Calculated properties

Within PBEsol, Au1 Cu1 K2 Se2 in #12 is found to have a ΔH<sub>f</sub> of -0.66 eV per atom.
Within HISS, Al1 In3 N3 Sb1 in #156 (on the lattice of In3AlN3As) is found to have a calculated bandgap energy of 0.00 eV.
Cd1 Hg1 Se3 Zn1 in #8 was studied in PET-OMAD-S (machine-learned potential), where its polycrystalline shear modulus in the Voigt-Reuss-Hill approximation equals 17.68 GPa, its aggregate Young's modulus Y (VRH) equals 47.77 GPa, its highest Γ-point phonon frequency of the simulation cell equals 215.2 cm^-1, its mixing energy relative to Hg<sub>2</sub>ZnSe<sub>3</sub> and Cd<sub>2</sub>ZnSe<sub>3</sub> in the P3m1 structure equals 1.874 meV per atom, its Poisson's ratio (Hill) equals 0.351 and its polycrystalline longitudinal sound velocity equals 3.451 km/s.
Zr2Fe in Cmcm was studied in EAM (force field), where its V/N equals 18.1 A^3/atom. When Zr2Fe (I4/mcm) is measured, the volume is 19.01 Å³/atom (diffraction).
Within optPBE-vdW, ordered Si<sub>1.5</sub>Ge<sub>0.5</sub>C in #8 is found to have a V/N of 14.4 A^3/atom.
Within Stillinger-Weber (force field), Hg3 Se1 Te2 in #115 is found to have a V/N of 31.8 A^3/atom.
Cu3 Ge1 N1 in #221 was studied in TM, where its electronic density of states near the Fermi level (within about 0.2 eV) equals 0.448 states/eV per atom.
Within HSE06, LuO2 in C2/m (remark: doubtful: it includes the strain energy of another functional's geometry) is found to have a ΔH<sub>f</sub> of -3.07 eV per atom.
Within PBEsol, MgCd2Sn in P4/mmm (on the lattice of MgAg2Sn) is found to have an electronic density of states near the Fermi level (within about 0.2 eV) of 0.339 states/eV per atom and an average electron speed at the Fermi level of 12.17 10⁵ m/s.
Cu1 Sc1 Se2 in #166 was studied in rev-vdW-DF2 (remark: doubtful: the pseudopotential, basis or grid may have caused an error), where its lowest optical-branch frequency at the BZ center (negative for an imaginary mode) equals 93.76 cm^-1.
Ga1 Li1 Nb1 Rh1 in #216 was studied in mBJ, where its reciprocal of the direction-averaged inverse hole effective mass equals 0.257 m0.
Ag1 I4 Rb2 Tl1 in #10 was studied in PBEsol, where its Debye characteristic temperature from elastic data equals 104.1 K.
Within PBEsol, K1 Li2 O4 V1 in #121 (at 2.5 GPa) is found to have a V/N of 11.8 A^3/atom.
C5 Si2 V1 W2 in #156 was studied in PET-MAD-S 1.6 (machine-learned potential), where its ΔH<sub>f</sub> equals 0.17 eV per atom.
Within PBEsol, LaYGeMoO8 in I-4 is found to have a reciprocal of the direction-averaged inverse hole effective mass of 2.804 m0 and a highest Γ-point phonon frequency of the simulation cell of 865.2 cm^-1.
Within r2SCAN, Li2MgZnN2 in R3m is found to have a CBM effective mass of 0.22 m0.
Within PET-OMat-S (machine-learned potential), Ir1 Rh3 in #221 (-1.5% uniaxial strain along [001]) (remark: without LO-TO splitting) is found to have a highest optical phonon frequency at Γ of 222 cm^-1.
As1 B2 N1 in #115 (+1.5% biaxial strain in the (001) plane) was studied in HSE06, where its lowest optical-branch frequency at the BZ center (negative for an imaginary mode) equals 329.3 cm^-1.
S1 Sc2 in #129 was studied in r2SCAN, where its electronic density of states near the Fermi level (within about 0.2 eV) equals 0.703 states/eV per atom.
Within HSE06, Ga1 K2 O4 Sc1 in #10 is found to have a calculated bandgap energy of 4.94 eV.
Cr2 Ir1 Rh1 in #123 was studied in WC (remark: doubtful: it includes the strain energy of another functional's geometry), where its mixing energy relative to CrRh and CrIr in the P4/mmm structure equals -4.971 meV per atom.
L12-ordered Ni<sub>3</sub>Co was studied in HISS, where its magnetic moment equals 1.04 μB/atom. Measurements on Ni3Co (alloy, Fm-3m) find a saturation moment per atom of 0.9625 μB (magnetic induction).
Within SevenNet-l3i5 (machine-learned potential), Ni3 Sn1 in #194 (-0.8% biaxial strain in the (10-10) plane) is found to have a lowest optical-branch frequency at the BZ center (negative for an imaginary mode) of 81.44 cm^-1.
Within LDA, Al3 B1 Sb4 in #25 is found to have a V/N of 25.3 A^3/atom.
Y2Se3 in R-3c (on the lattice of Sc2Se3) was studied in PBEsol (remark: without LO-TO splitting), where its highest optical phonon frequency at Γ equals 278 cm^-1.
Ba2AlNbO6 in P4/mmm was studied in PBEsol, where its polycrystalline shear modulus in the Voigt-Reuss-Hill approximation equals 110.4 GPa, its aggregate Young's modulus Y (VRH) equals 271.9 GPa, its Poisson's ratio (Hill) equals 0.232, its polycrystalline longitudinal sound velocity equals 7.014 km/s and its aggregate shear-wave velocity V<sub>S</sub> equals 4.146 km/s.
Within vdW-DF, ordered Mg<sub>0.5</sub>Zn<sub>0.5</sub>O in #160 is found to have a V/N of 12.8 A^3/atom.
Au1 Ni4 Ti1 in #216 was studied in HSE06, where its lowest optical-branch frequency at the BZ center (negative for an imaginary mode) equals 120.8 cm^-1.
Al2 Mg2 S3 Te2 in #164 (at 1.5 GPa) was studied in r2SCAN+D3(BJ) (remark: without LO-TO splitting), where its highest optical phonon frequency at Γ equals 585 cm^-1.
Within SevenNet-0 (machine-learned potential), LaMnGa in P4/nmm (remark: not the ground state) is found to have a ΔH<sub>f</sub> of -0.27 eV per atom.
Within PBEsol, Pb6 S3 Se1 Te2 in #12 (+1.8% shear strain between [010] and [100]) (remark: without LO-TO splitting) is found to have a highest optical phonon frequency at Γ of 190 cm^-1.
Al1 P1 in #136 (+3% uniaxial strain along [001]) was studied in GFN1-xTB (tight binding), where its V/N equals 22.8 A^3/atom.